Calculated properties

Cu2CoSn (space group F-43m), on the lattice of Au2CoSn / HSE06 / DOS near E_F (about ±0.2 eV) 0.217 states/eV per atom / spin polarization near E_F -7.25 % / largest on-site spin moment 2.047 μB
Ru2Ni (space group Cmcm) / HSE06 / lowest Γ-point phonon frequency excluding acoustic modes (imaginary reported as negative) 114.4 cm⁻¹
BaGd2Se3 (space group P-3m1), fixed BaLa2Se3 cell / r2SCAN / shear sound speed (polycrystalline) 2.007 km/s / θ_D^el 211.3 K
LiBi4Nb3O14 (space group C2/c) / LAK / computed direct band gap 3.531 eV; vs experiment: band gap = 3.0 eV (UV-visible spectra)
copper(II) sulphide (CuS) (space group P3m1) / PBEsol / DOS near E_F (about ±0.4 eV) 0.766 states/eV per atom
Ti2Nb3Ru5 (space group P4/mmm), at 2.5 GPa / r2SCAN / DOS near E_F (about ±0.2 eV) 0.866 states/eV per atom
Hf6RhPb2 (space group P-62m), uniaxial strain ∥ [0001]: +2% / PBEsol (remark: doubtful) / strain energy per atom 2.243 meV atom⁻¹
MgPb3S3Se (space group R3m), under biaxial strain of +4.5% in the (0001) plane, other dimensions fixed / revPBE0 / computed energy band gap 1.89 eV
pyrite-type GeN2 (space group Pa-3) / MS2 / volume per atom 8.7 Å³ per atom
Sr2Pt3AuGa4 (space group P-4m2), +2% equibiaxial strain in (001) / PBEsol / volume per atom 20.2 Å³ per atom
In4GeP2Te (space group I-42m) / PET-OMAD-S+D3(BJ) (machine-learned potential) / volume per atom 27.7 Å³ per atom
CsCl-type cobalt monosilicide, -1.5% equibiaxial strain in (001) / r²SCAN-L / DOS near E_F (about ±0.2 eV) 0.539 states/eV per atom / avg. Fermi velocity v_F 3.074 10⁵ m/s / spin polarization near E_F -49.85 % / largest on-site spin moment 0.688 μB / mean in-plane stress (negative in compression) 0.295 GPa
GaSeBr7 (space group Pc), uniaxial strain ∥ [100]: -1% / r²SCAN+D3(BJ) / reciprocal of the direction-averaged inverse hole effective mass 2.759 m_0
Ni7AuAl4 (space group Pm) / rMS-RPBEl (remark: doubtful: it includes the strain energy of another functional's geometry) / formation energy -0.51 eV atom⁻¹
Ga3PBi2 (space group P4/mmm) / HSE06 / DOS near E_F (about ±0.2 eV) 0.382 states/eV per atom
ordered Zn0.8Hg0.2S0.4Te0.6 (space group Cm) / PBEsol / volume per atom 25.3 Å³ per atom